{"compound": "SrCoRhAs2", "space_group": "I-4m2", "method": "r²SCAN", "mean Co spin moment together with the spin it induces in its surroundings [μB]": 1.48}
{"compound": "Eu2Fe(BO3)2", "space_group": "C2/m", "method": "r2SCAN+U", "E above hull [meV/atom]": 73, "calculated density [g cm⁻³]": 6.26}
{"compound": "Sc7Sn3N2", "space_group": "Cmmm", "method": "r²SCAN", "mean Sc Bader volume [Å^3]": 11.9, "mean Sn Bader volume [Å^3]": 37.0, "mean N Bader volume [Å^3]": 14.4}
{"compound": "RbNaVI6", "space_group": "P312", "method": "r2SCAN+U+rVV10", "formation enthalpy [eV per atom]": -0.82}
{"compound": "Na4BaBi2", "space_group": "R-3m", "method": "r2SCAN+rVV10 shifted to the HSE06 gap", "refractive index for 589 nm light polarised normal to the c axis": 4.90, "index of refraction along c at a wavelength of 589 nm": 3.69}
{"compound": "NaGe2N3", "space_group": "Cmc21", "method": "r²SCAN", "m_h* along a [m₀]": 1.7, "hole effective mass along [001] [m₀]": 1.8, "b-axis hole effective mass [m₀]": 6.0}
{"compound": "CuInW2O8", "space_group": "C2/c", "method": "r²SCAN", "single-crystal elastic constant C44 [GPa]": 65.7, "single-crystal elastic constant C55 [GPa]": 60.7, "single-crystal elastic constant C66 [GPa]": 35.4, "single-crystal elastic constant C15 [GPa]": 9.2, "single-crystal elastic constant C25 [GPa]": 2.7, "single-crystal elastic constant C35 [GPa]": 12.4}
{"compound": "Hf2Zr7", "space_group": "P-62m", "method": "r²SCAN", "450 nm reflectance [%]": 61, "550 nm reflectance [%]": 60, "633 nm reflectance [%]": 59, "650 nm reflectance [%]": 59}
{"compound": "ScCoBi", "space_group": "F-43m", "method": "r²SCAN", "unscreened Drude plasma frequency ħω_p [eV]": 2.47, "lowest volume plasmon energy E_p [eV]": 14.77, "solar absorptance at zero transmittance [%]": 56, "fraction of daylight transmitted by a 10-nm-thick film [%]": 29, "average interband ε₂ between 800 and 2500 nm": 14}
{"compound": "CoRuS4", "space_group": "P21/c", "method": "r²SCAN", "site-projected magnetic moment of Co [μB]": 1.15, "site-projected magnetic moment of Ru [μB]": -0.09}
{"compound": "Sr4Pd2Ag", "space_group": "Cm", "method": "r²SCAN", "free-carrier plasma frequency [eV]": 2.56, "√⟨v_F²⟩ [×10⁵ m/s]": 4.61, "ρ_0 × λ [×10⁻¹⁶ Ω m²]": 37.3, "minimum unscreened plasma frequency [eV]": 2.09, "ω_p,max [eV]": 2.98, "figure of merit ρλ along the optimal transport axis [×10⁻¹⁶ Ω m²]": 28.8}
{"compound": "LaCoNi2", "space_group": "R3m", "method": "r²SCAN", "⟨q_Bader⟩(La) [e]": 1.40, "⟨q_Bader⟩(Co) [e]": -0.33, "⟨q_Bader⟩(Ni) [e]": -0.54}
{"compound": "BaV2O6", "space_group": "P-31m", "experimental value": "BaV2O6 (C222): bulk modulus = 50 GPa (powder X-ray diffraction in a diamond anvil cell below 4 GPa)", "method": "r²SCAN", "incompressibility [GPa]": 99}
{"compound": "Tl2CaF8", "space_group": "C2/m", "method": "r²SCAN", "⟨q_Bader⟩(Tl) [e]": 1.98, "⟨q_Bader⟩(Ca) [e]": 1.71, "⟨q_Bader⟩(F) [e]": -0.71}
{"compound": "ScCrRh6", "space_group": "P4/mmm", "method": "r²SCAN", "remark": "metallic, and in good metals electrons carry most of the heat", "B/G": 1.88, "longitudinal elastic wave velocity (v_l) [km/s]": 5.97, "transverse speed of sound [km/s]": 3.33, "average sound velocity [km/s]": 3.71, "Debye characteristic temperature [K]": 456, "minimal lattice thermal conductivity (k_min) [W/m·K]": 1.2}
{"compound": "Mg3NiIn", "space_group": "C2/m", "method": "r²SCAN", "volume-specific absorption cross-section σ_abs/V of a small sphere in H₂O (400–700 nm) [μm²/μm³]": 14, "volume-specific absorption cross-section σ_abs/V of a small sphere in H₂O (700–1350 nm) [μm²/μm³]": 3.7}
{"compound": "PbSe3", "space_group": "Pnma", "method": "r2SCAN+rVV10", "B/G": 2.98, "longitudinal elastic wave velocity (v_l) [km/s]": 2.45, "transverse speed of sound [km/s]": 1.18, "average sound velocity [km/s]": 1.32, "Debye characteristic temperature [K]": 129, "minimal lattice thermal conductivity (k_min) [W/m·K]": 0.29}
{"compound": "Pb4TiO6", "space_group": "Cc", "method": "r²SCAN", "B/G": 2.07, "longitudinal elastic wave velocity (v_l) [km/s]": 2.63, "transverse speed of sound [km/s]": 1.43, "average sound velocity [km/s]": 1.59, "Debye characteristic temperature [K]": 178, "minimal lattice thermal conductivity (k_min) [W/m·K]": 0.43}
{"compound": "Pd13Te3", "space_group": "Fd-3m", "method": "r²SCAN", "Pd 4d orbital occupancy per atom": 9.4, "mean energy of the filled palladium 4d states measured from the Fermi level [eV]": -2.64, "Te 5s orbital occupancy per atom": 1.7, "mean energy of the filled tellurium 5s states measured from the Fermi level [eV]": -12.76, "Te 5p orbital occupancy per atom": 3.8, "mean energy of the filled tellurium 5p states measured from the Fermi level [eV]": -5.46}
{"compound": "Cs3Ag2NpBr9", "space_group": "P-3m1", "method": "r2SCAN+rVV10", "mean atomic volume [Å³ per atom]": 34.8}
{"compound": "Ta4VGe3", "space_group": "I4/mcm", "method": "r²SCAN", "shortest Ge–Ge distance [Å]": 2.50, "shortest V–V distance [Å]": 2.50, "d_NN(V–Ge) [Å]": 2.59, "d_NN(Ta–Ge) [Å]": 2.67}
{"compound": "Sm2SnS5", "space_group": "Pbam", "method": "r²SCAN", "incompressibility [GPa]": 82}
{"compound": "SrPdPt2Ga2", "space_group": "P-3m1", "method": "r²SCAN", "d_NN(Pt–Ga) [Å]": 2.50, "d_NN(Pd–Ga) [Å]": 2.78, "d_NN(Sr–Pt) [Å]": 3.31}
{"compound": "PuSF", "space_group": "P4/nmm", "method": "r²SCAN", "formation enthalpy [eV per atom]": -3.07}
{"compound": "Ba4Cu3ScO9", "space_group": "Pm-3n", "method": "r²SCAN", "position of the reflectivity dip [nm]": 730, "reflectance at the dip minimum [%]": 7}
{"compound": "Zr3Ir2", "space_group": "P-3m1", "method": "r²SCAN", "formation enthalpy [eV per atom]": -0.80}
{"compound": "Na2TbScSe4", "space_group": "P2/m", "method": "HSE", "remark": "4f levels left out", "computed band gap [eV]": 2.36}
{"compound": "V5Mo6Al", "space_group": "Cmmm", "method": "r²SCAN", "V 3d orbital occupancy per atom": 3.9, "mean energy of the filled vanadium 3d states measured from the Fermi level [eV]": -1.58, "Mo 4d orbital occupancy per atom": 5.3, "mean energy of the filled molybdenum 4d states measured from the Fermi level [eV]": -2.45, "Al 3p orbital occupancy per atom": 2.4, "mean energy of the filled aluminum 3p states measured from the Fermi level [eV]": -3.00}
{"compound": "Cu3Zn4", "space_group": "P63/m", "method": "r²SCAN", "450 nm reflectance [%]": 46, "550 nm reflectance [%]": 73, "633 nm reflectance [%]": 86, "650 nm reflectance [%]": 87}
{"compound": "Ti2MnRh9", "space_group": "P4/mmm", "method": "r²SCAN", "mean Ti Bader volume [Å^3]": 8.8, "mean Mn Bader volume [Å^3]": 9.9, "mean Rh Bader volume [Å^3]": 15.4}
{"compound": "C10H14CuN4O12", "space_group": "P-1", "method": "HSE", "computed minimum vertical gap between the valence and conduction bands [eV]": 4.43}
{"compound": "ZnSc2Se4 spinel", "method": "r2SCAN shifted to the HSE06 gap", "refractive index in the long-wavelength limit": 2.74, "high-frequency relative permittivity": 7.51, "real part of the complex refractive index at 589 nm": 3.07, "direct absorption edge (α = 1 μm⁻¹) [eV]": 2.14, "computed absorption onset relative to the band gap [eV]": 1.13, "direct absorption edge (α = 10 μm⁻¹) [eV]": 2.83}